{"formula": "ordered MoSe₁.₇₅S₀.₂₅", "sg": "R3m, No. 160", "case": "ultrathin sheet, layer count 1", "xc": "LAK", "calculated electronic band gap [eV]": 1.64}
{"formula": "CuPt-ordered InGaSb2", "sg": "R3m", "case": "(11-20) surface, 4.5 Å film", "xc": "GGA-PBE", "electron affinity [eV]": 3.83}
{"formula": "δ-TiH₂", "xc": "optB88-vdW", "DOS within ~0.4 eV of EF [states/eV per atom]": 0.481}
{"formula": "ordered MoS₁.₅Se₀.₅", "sg": "P2₁/m, No. 11", "case": "ultrathin sheet, 2-layer slab", "xc": "LDA", "ionization potential (IP) [eV]": 5.26}
{"formula": "hcp Fe(112̄0)", "case": "3.6 Å thick layer", "xc": "PW91", "remark": "doubtful", "calculated electronic band gap [eV]": 0.00, "experiment": "bulk Fe (Im-3m): band gap = 0 eV (a metal, no gap)"}
{"formula": "AlGa3SeS3", "sg": "P3m1", "xc": "PBE+D3(BJ)", "harmonic mean of the directional hole effective masses [mₑ]": 0.429}
{"formula": "ordered Ge₀.₁₂₅Si₀.₈₇₅", "sg": "Pm, No. 6", "case": "neutral missing Si atom (site 5 of 7), supercell size: 32 atoms, chemical potential limit: Ge-rich", "xc": "GGA-PBEsol", "formation energy E_f [eV]": 3.43}
{"formula": "ScAlGa₆O₁₂", "sg": "P1, No. 1", "case": "neutral Sc-on-Ga antisite (site 1 of 6), 40-atom supercell, referenced to the pure elements", "xc": "rSCAN", "remark": "doubtful: it includes the strain energy of another functional's geometry", "formation energy E_f [eV]": -4.51}
{"formula": "fcc Cu(110)", "case": "7.6 Å thick layer", "xc": "GGA-PBEsol", "mean distance to the closest neighbouring atom [Å]": 2.465, "z_max − z_min of the slab's atomic positions [Å]": 6.156, "shortest nearest-neighbor distance [Å]": 2.463}
{"formula": "LiAuI₄", "sg": "P2₁/c, No. 14", "xc": "PBEsol+D3", "calculated electronic band gap [eV]": 0.40}
{"formula": "ordered In₀.₈Ga₀.₂As₀.₈Sb₀.₂(112̄0)", "sg": "R3m, No. 160", "case": "6.5 Å thick layer", "xc": "GGA-PBEsol", "ionization potential (IP) [eV]": 4.85}
{"formula": "MgZn2Si2GeP6", "sg": "Cm", "xc": "r²SCAN", "ρ [g/cm3]": 3.227, "mean distance to the closest neighbouring atom [Å]": 2.268, "a [Å]": 6.632, "b [Å]": 11.47, "lattice constant c [Å]": 6.356, "angle β between the conventional lattice vectors a and c [degrees]": 90.11}